First-principles data

At the DFT-r2SCAN level, cubic SrF₂ (at 8 GPa) shows an average volume per atom of 15 Å3/atom. Experiment gives SrF2 (Fm-3m) at ambient pressure a volume of 16.26 Å³/atom (diffraction).
At the DFT-PBE level, KCu₂NbSe₄ (Ama2) ((001)-plane biaxial strain: -2.4%) (remark: doubtful) shows a harmonic average of the effective mass of holes over crystal directions of 0.996 m_0.
According to DFT-PBE, a two-dimensional (2D) nanosheet of GeBiSbTe₄ (remark: doubtful) has an ionization energy of 4.5 eV.
At the rev-vdW-DF2 level, AlB5N4P2 (Cm) shows a unit cell dimension a of 14.43 Å, a length of lattice vector b of 2.806 Å, a lattice parameter c of 9.279 Å, a density of 2.180 g/cm³, an average nearest-neighbor distance ⟨d_NN⟩ of 1.574 Å and an angle between the a and c axes of the conventional cell of 126.2 °.
At the SevenNet-0 (machine-learned potential) level, CuAgInGaO4 (P3m1) (remark: without LO-TO splitting) shows a highest Γ-point phonon frequency of 698 1/cm.
At the PBE+D3(BJ) level, ZrPtSe₄ (P2/m) shows a calculated E_gap of 0.0 eV.
At the DFT-PBE level, PbCdSe₂ (Cm) shows a harmonic average of the effective mass of holes over crystal directions of 0.683 m_0.
According to DFT-r2SCAN, AuAg₃ (R3̄m) has a calculated E_gap of 0.0 eV.
According to DFT-PBE, SbP4TaO10 (Pc) (-1.5% biaxial strain in the (010) plane) (remark: doubtful) has a harmonic average of the effective mass of holes over crystal directions of 1.682 m_0.
At the DFT-PBE level, CdZnW2O8 (P2) (+2.4% uniaxial strain along [100]) shows a calculated E_gap of 2.9 eV.
At the GFN1-xTB (tight binding) level, TiO₂ (Fd3̄m) ((110)-plane biaxial strain: -1.5%) shows an average volume per atom of 21 Å3/atom. When unstrained TiO2 (P42/mnm) is measured, the volume is 10.40 Å³/atom (diffraction).
According to DFT-PBE, pre-perovskite PbTiO3 (I4/m) (-1.5% biaxial strain in the (110) plane) (remark: doubtful) has a harmonic average of the effective mass of holes over crystal directions of 1.259 m_0.
At the MACE-MPA-0 (machine-learned potential) level, SnGe (R3m) shows an average volume per atom of 29 Å3/atom.
At the PBE+D3(BJ) level, In₂NP (P6̄m2) shows an E_f of 0.7 eV atom⁻¹.
According to mBJ, akimotoite (MgSiO₃) (R3̄) ((0001)-plane biaxial strain: -2%) (remark: doubtful) has a harmonic average of the effective mass of holes over crystal directions of 3.810 m_0.
According to MACE-MPA-0 (machine-learned potential), Fe₂Pt₃Ni₃ (P4mm) ((001)-plane biaxial strain: +0.75%) has an average volume per atom of 13 Å3/atom.
At the DFT-PBEsol level, AuFe (R3̄m) shows an average volume per atom of 15 Å3/atom.
According to RPBE, RbAlO₂ (Fd3̄m) ((001)-plane biaxial strain: +1.6%) has a strain energy of 2.296 meV per atom and an avg. in-plane stress (+ = tension) of 1.345 GPa.
At the DFT-PBEsol level, LiCu₂P₂ (I4/mmm) (+2.4% strain along [001], no Poisson relaxation) shows an electronic DOS in a window of about ±0.2 eV centered on the Fermi energy of 0.198 states/eV per atom.
According to DFT-PBEsol, GeSi₄C₅ (P3m1) ((0001)-plane biaxial strain: +1%) has a CBM effective mass of 0.34 m_0.
According to MACE-MPA-0 (machine-learned potential), Mn4Hg3Pd (Im-3m) has an E_f of 0.2 eV atom⁻¹.
At the SCAN level, BaMn₂Bi₂ (I4/mmm) (remark: not the ground state) shows an electronic DOS in a window of about ±0.2 eV centered on the Fermi energy of 0.730 states/eV per atom, a spin polarization near the Fermi level of -51.39 % and a highest spin magnetic moment among all atomic sites of 4.088 μB. Measurements on it find an ordered moment of 3.83 μB (ThCr2Si2-type, single crystal, for Mn, 4 K, single-crystal neutron diffraction).
At the DFT-PBEsol level, TaWMoN3 (R3) (+4.5% biaxial strain in the (0001) plane, other dimensions held) shows a calculated E_gap of 0.0 eV.
At the Stillinger-Weber (force field) level, Cd₃ZnSSe₃ (Pm) ((001) biaxial strain, ε_∥ = +2.4%, ε_⊥ = 0) shows a strain energy of 12.56 meV per atom and an avg. in-plane stress (+ = tension) of 3.159 GPa.